DFT results

According to N12, Ta2Ni in I4/mmm has a V/N of 15.2 Å3/atom. Experimentally, Ta2Ni (I4/mcm) has a volume of 15.69 Å³/atom (diffraction). According to MS-PBEl, Si₄C₃Ge in P4̄3m ((001) in-plane biaxial strain of -3%) has a V/N of 12.3 Å3/atom. According to optB88-vdW, Au₂AgCoIn₂ in P4̄m2 (remark: not the ground state) has a DOS within ~0.2 eV of EF of 0.632 states/eV per atom, a spin polarization P close to the Fermi level of -39.83 % and a max. atomic spin moment ms of 1.732 μ_B. According to GGA-PBEsol, Hf2GaN in R3m (at 7.5 GPa) has a basal-plane resistivity scaling figure of merit (ρ0λ) of 13.56 10⁻¹⁶ Ω m² and a bulk resistivity × MFP, c direction of 21.69 10⁻¹⁶ Ω m². At the r²SCAN level, SrCaY₂Au₄Zn₄ in C2/m ((001) in-plane biaxial strain of +1.2%) shows a V/N of 22.5 Å3/atom. According to r²SCAN+SOC, NbGa in Cmcm has a DOS within ~0.2 eV of EF of 0.241 states/eV per atom. At the AM05 level, AgInSeTe in I212121 (remark: doubtful: it includes the strain energy of another functional's geometry) shows a formation energy of -0.30 eV per atom. At the PET-OMat-S (machine-learned potential) level, Hf₄W in I4/m shows a GH of 30.65 GPa, an isotropic Young's modulus in the Voigt–Reuss–Hill (VRH) scheme of 83.24 GPa, a single-crystal elastic constant C11 of 125.9 GPa, a single-crystal elastic constant C12 of 82.98 GPa, a single-crystal elastic constant C13 of 77.49 GPa and a single-crystal elastic constant C33 of 154.9 GPa. According to HSE, BaCaAg₂Zn₂ in P3̄m1 has a calculated band gap of 0.00 eV. At the GGA-PBEsol level, HfTiNbSn in P4mm shows a Debye temperature from elastic constants of 295.4 K. According to GGA-PBEsol, CaPbF₆ in R3̄ (remark: doubtful: two programs disagree under PBEsol) has a V/N of 18.5 Å3/atom. At the GW (G0W0@r²SCAN) level, MgZrN₂ in R3̄m ((0001) in-plane biaxial strain of +2%) shows a calculated smallest valence-to-conduction band gap at the same k-point of 3.000 eV. According to GGA-PBEsol, Zr₂Mo₂CN in P2/m has a lattice parameter a of 4.928 Å, a lattice parameter b of 3.151 Å, a c lattice constant of 5.399 Å, a ρ of 7.945 g/cm^3, an average distance from each atom to its closest neighbor of 2.140 Å and a β angle of the conventional unit cell of 93.22 °. At the GGA-PBEsol level, Ba2CrO4 in I4/mmm shows a V/N of 14.2 Å3/atom. In the lab, Ba2CrO4 (Pna21) shows a volume of 16.76 Å³/atom (diffraction). According to HSE, Ba₃CaP₄As₄ in Cm has a DOS within ~0.4 eV of EF of 0.142 states/eV per atom. At the HSE level, Cd4ZnSTe4 in R3m (-1% biaxial strain in the (11-20) plane) shows a lattice parameter a of 4.459 Å, a c lattice constant of 54.57 Å, a ρ of 5.554 g/cm^3, an average distance from each atom to its closest neighbor of 2.685 Å, a minimum distance from Zn to its nearest neighbors of 2.647 Å and a longest Zn–neighbour distance in the first coordination sphere of 2.710 Å. At the DD-r²SCANH level, Cs₂OsO₂F₄ in C2/m (uniaxially strained by +1.2% along [001]) shows a calculated smallest valence-to-conduction band gap at the same k-point of 5.643 eV. According to HSE, Ga₃AlSb₄ in Amm2 has a lattice parameter a of 4.351 Å, a lattice parameter b of 8.695 Å, a c lattice constant of 12.28 Å, a ρ of 5.170 g/cm^3, an average distance from each atom to its closest neighbor of 2.660 Å and a minimum distance from Ga to its nearest neighbors of 2.658 Å. According to PET-OMat-S (machine-learned potential), Hf₂Pb in I4/mcm has a formation energy of 0.05 eV per atom. According to GGA-PBEsol, Y₂TiRh₃ in P4/mmm has a basal-plane resistivity scaling figure of merit (ρ0λ) of 13.73 10⁻¹⁶ Ω m², a bulk resistivity × MFP, c direction of 10.57 10⁻¹⁶ Ω m², a VRH Poisson's ratio of 0.362, a vL (polycrystal) of 4.838 km s⁻¹, a transverse elastic wave velocity in the polycrystal of 2.248 km s⁻¹ and a Debye temperature from elastic constants of 289.4 K. At the r²SCAN level, Ti3C2N in P-3m1 (+0.8% uniaxial strain along [1-100]) shows a V/N of 10.0 Å3/atom. At the GGA-PBEsol level, HfPt₂Au in I4/mmm ((001) in-plane biaxial strain of +0.5%) shows a V/N of 16.4 Å3/atom. At the r²SCAN+SOC level, HfV5 in P-3m1 (on the lattice of NbV5) shows a DOS within ~0.2 eV of EF of 1.512 states/eV per atom. According to PET-OMAD-S (machine-learned potential), Cu2IrAg in P4/mmm has a single-crystal elastic constant C11 of 321.2 GPa, a single-crystal elastic constant C12 of 51.67 GPa, a single-crystal elastic constant C13 of 173.2 GPa, a single-crystal elastic constant C33 of 271.7 GPa and a single-crystal elastic constant C44 of 103.3 GPa.